DFT results

With DFT (r2SCAN), we obtain for MoTiN2 (space group P-6m2) a volume of 9.7 Å³ per atom.
Calculations on zinc-blende aluminum monophosphide ((001) in-plane biaxial strain of -1%) with MACE-MPA-0 (machine-learned potential) yield an E_strained − E_unstrained of 1.512 meV per atom and an average in-plane normal stress (+ tensile, − compressive) of -1.187 GPa.
With rSCAN, we obtain for CdPt (space group P-6m2) a DOS near E_F (about ±0.2 eV) of 0.498 states/eV per atom and a Fermi velocity averaged over the Fermi surface of 7.373 10⁵ m/s.
With GW (G0W0@PBE), we obtain for cadmium(II) telluride ((001) in-plane biaxial strain of +0.5%) a theoretical band-gap energy of 1.34 eV. Experiment gives unstrained CdTe (β, F-43m) a band gap of 1.44 eV (300 K).
With DFT-PBEsol, we obtain for NbVC2 (space group P3m1) (at the lattice parameters of NbSiC2) a DOS near E_F (about ±0.2 eV) of 0.801 states/eV per atom, a Fermi velocity averaged over the Fermi surface of 3.302 10⁵ m/s, a direction-averaged ω_p of 4.926 eV, an ab-plane unscreened plasma frequency of 3.929 eV, a c-axis Drude plasma frequency of 6.475 eV and an orientation-averaged ρλ product of 7.867 10⁻¹⁶ Ω m².
With DFT (r2SCAN), we obtain for LiAlSi (space group F-43m) (at 2.5 GPa) a lattice parameter a of 5.841 Å, a mass per unit volume of 2.066 g/cc, a mean nearest-neighbour (NN) spacing of 2.529 Å, a shortest center-to-vertex distance in the Si coordination polyhedron of 2.529 Å, a longest Si bond length in the first coordination shell of 2.529 Å and a relative volume change of -3.445 %. Experiment gives LiAlSi (F-43m) at ambient pressure a = 5.93 Å (experimental value quoted from Pearson's Handbook).
With WC, we obtain for CaPbTe2 (space group P4/mmm) a theoretical band-gap energy of 0.95 eV.
With PET-OMAD-S (machine-learned potential), we obtain for HfMoSi (space group P3m1) (remark: without LO-TO splitting) a highest Γ-point phonon frequency of 424 cm-1.